Calculations on KYbSiS4 in P21 with optB88-vdW yield an a of 6.437 Å, a lattice constant b of 6.549 Å, a lattice parameter c of 8.488 Å and a β of 108.01 °. Measurements on KYbSiS4 (P21) find a = 6.316, b = 6.557, c = 8.571 Å (single crystal, 298 K, single-crystal X-ray diffraction, on the paper's own axes).
Calculations on CdHgSBr in #65 with LDA yield an a of 9.440 Å, a lattice constant b of 16.043 Å and a lattice parameter c of 5.326 Å.